First-principles data

According to hybrid DFT (HSE06), CeBr2I (Cmcm) (on the lattice of AcBr2I) has a net magnetization of 0.2 μB/atom.

According to HISS, ordered InP₀.₇₅Sb₀.₂₅ (I4̄2m, #121) has a calculated E_g (direct) of 1.211 eV.

At the r2SCAN+D4 level, InSiS₃ (P3̄1m, #162) (+0.5% biaxial strain in the (0001) plane) shows a calculated E_g of 1.6 eV.

According to PET-OMAD-S (machine-learned potential), LaCu₂GaGe (I4mm, #107) has an enthalpy of formation of -0.5 eV atom⁻¹.

According to DFT (r2SCAN), rhombohedral lanthanum gallate (+3.6% biaxial strain in the (0001) plane) has an atomic volume of 12 Å³ per atom. Experiment gives unstrained LaGaO3 (R-3c) a volume of 11.91 Å³/atom (diffraction).

According to DD-RSH-CAM, CaMgSe₂ (Cmcm, #63) has a calculated E_g (direct) of 3.523 eV.

At the HSE06+D3(BJ) level, Zr₄S₂Se₅Te (P3m1, #156) shows a calculated E_g of 0.0 eV.

At the DFT (LDA) level, Bi₂RuAlO₆ (R3̄, #148) shows a density of electronic states g(E) within roughly 0.4 eV on either side of the Fermi level of 0.443 states/eV per atom, a spin polarization P close to the Fermi level of -45.04 % and a largest on-site spin moment of 0.719 Bohr magnetons.

At the PET-OMAD-S (machine-learned potential) level, Hf₃Au (Pm3̄n, #223) shows a highest Gamma-point phonon wavenumber of the calculated cell of 196.4 cm^-1.

At the SCAN level, KRbMg₂Ag₂Te₄ (C222, #21) shows an electron effective mass m* of 0.18 m_0.

According to hybrid DFT (HSE06), Sc2GaC (R3m) (remark: without LO-TO splitting) has an ω_max(Γ) of 543 cm^-1.

At the DFT (r2SCAN) level, TiNi2P2 (I4/mmm) (on the lattice of ScNi2P2) shows an average nearest-neighbor distance ⟨d_NN⟩ of 2.338 Å and a mean Ti-site bond distance (CN = 16) of 2.915 Å.

At the DFT (r2SCAN) level, pyrite-type tin dioxide (+1% uniaxial strain along [111]) shows an energy difference ΔE with respect to the unstrained lattice of 1.065 meV atom⁻¹ and an applied uniaxial stress (σ > 0 for tension) of 3.087 GPa.

At the DFT-PBEsol level, ordered PtSi₀.₇₅Ge₀.₂₅ (Pm, #6) (-1% uniaxial strain along [001]) shows a softest optical mode frequency at q = 0 (negative if unstable) of 13.96 cm^-1.

At the DFT (r2SCAN) level, Hf4InAl (P-6m2) (on the lattice of Sc4InAl) shows an average nearest-neighbor distance ⟨d_NN⟩ of 2.912 Å and an average Hf-site bond length (first coordination sphere) of 3.192 Å.

At the DFT (r2SCAN) level, V₄GaC₂As (P6̄m2, #187) shows an atomic volume of 12 Å³ per atom.